Calculations on lithium strontium silver oxide (LiSr2AgO4) (No. 123) (uniaxially strained by +3% along [001]) with DFT-r2SCAN yield a V/N of 14.2 Å3/atom.

With r2SCAN-L, we obtain for zirconium niobium gallium carbide (ZrNbGaC) (No. 187) a V/N of 15.6 Å3/atom.

Calculations on magnesium zinc oxide (Mg3ZnO4) (No. 123) (uniaxially strained by -1.5% along [100]) with DFT-PBEsol yield a V/N of 9.4 Å3/atom.

With HSEsol, we obtain for beryllium manganese selenide (BeMn3Se4) (No. 8) a V/N of 22.7 Å3/atom.

With DFT (LDA), we obtain for titanium indium oxide (Ti6In2O) (No. 123) a V/N of 15.2 Å3/atom.

With SevenNet-0 (machine-learned potential), we obtain for V2CGe (No. 166) a V/N of 12.0 Å3/atom.

With DFT-PBEsol, we obtain for Sc2Rb2F4Br3Cl (No. 107) (-4.5% (001) biaxial strain) a V/N of 22.7 Å3/atom.

Calculations on NaMgLa2 intermetallic (No. 25) with DFT-PBEsol yield a V/N of 30.9 Å3/atom.

Calculations on Nb6CN2 (No. 162) with DFT-HSE06 yield a V/N of 13.4 Å3/atom.

With WC, we obtain for face-centered cubic Al (uniaxially strained by -1.2% along [111]) a V/N of 16.1 Å3/atom. When unstrained Al (Fm-3m) is measured, the volume is 16.41 Å³/atom (diffraction).

Calculations on FePt5 intermetallic (No. 65) with DFT-PBEsol yield a V/N of 14.6 Å3/atom.

Calculations on Mg2NbAg3 (P4/mmm) with BEEF-vdW yield a V/N of 18.5 Å3/atom.

Calculations on RbAg2AuS2 (C2/m) (-0.8% biaxial strain in the (010) plane) with PET-OMat-S (machine-learned potential) yield a V/N of 30.5 Å3/atom.

Calculations on cadmium aluminum fluoride (CdAlF6) (No. 148) with DFT-r2SCAN (remark: doubtful) yield a V/N of 12.5 Å3/atom.

Calculations on Ga3BNAs3 (No. 38) with DFT-HSE06 yield a V/N of 17.3 Å3/atom.

Calculations on Co2Ir intermetallic (No. 187) with DFT-PBEsol (remark: not the ground state) yield a V/N of 11.9 Å3/atom.